When PbSnSSe (P21/m, #11) is calculated with PBEsol, the bulk modulus is 56 GPa.
We ran PET-OMAD-S (machine-learned potential) on mercury phosphide (HgP2) (I4122, #98) and found that its bulk modulus is 48 GPa.
We ran PET-OMat-S (machine-learned potential) on YNiCuZn (R3m) and found that its bulk modulus is 80 GPa.
When intermetallic HfFe5 (F-43m, #216) is calculated with PBEsol, the bulk modulus is 189 GPa.
When B6AsP3Sb2 (P1, #1) is calculated with PET-OMat-S (machine-learned potential), the bulk modulus is 128 GPa.
When intermetallic Pd3In (Pmmn, #59) is calculated with PET-MAD-S 1.6 (machine-learned potential), the bulk modulus is 139 GPa.
We ran r2SCAN on calcite-type cadmium carbonate (at 6 GPa) and found that its bulk modulus is 134 GPa. In experiments on CdCO3 (R-3c), the bulk modulus is 98 GPa (powder, 295 K, X-ray P-V data to 7.3 GPa).
We ran rVV10 on HfTiSnPtSe8 (P2/m) and found that its bulk modulus is 38 GPa.
We ran PET-OMAD-S (machine-learned potential) on Ba2CaSi6 (R-3) and found that its bulk modulus is 55 GPa.
When intermetallic Ti3WAu2 (P4/mmm, #123) is calculated with MACE-MPA-0 (machine-learned potential), the bulk modulus is 145 GPa.
We ran PET-OMAD-S (machine-learned potential) on Si5CGe4 (I-4m2, #119) and found that its bulk modulus is 92 GPa.
We ran r2SCAN on strontium manganese tin germanide (Sr4Mn4SnGe3) (I4mm, #107) (remark: not the ground state; doubtful) and found that its bulk modulus is 43 GPa.
When intermetallic VAgGa2 (P4/mmm, #123) is calculated with PET-OMAD-S (machine-learned potential), the bulk modulus is 115 GPa.
When Y2Rh6BC (Fm-3m, #225) is calculated with MACE-MPA-0 (machine-learned potential), the bulk modulus is 179 GPa.
We ran PET-MAD-S 1.6 (machine-learned potential) on Ta5Cu (Cmmm) and found that its bulk modulus is 161 GPa.
We ran PBEsol on lanthanum lutetium cobalt silicide (La3LuCo4Si4) (I4mm, #107) (remark: doubtful: it relaxed to a cell whose proportions differ from the given one's by over 8%) and found that its bulk modulus is 69 GPa.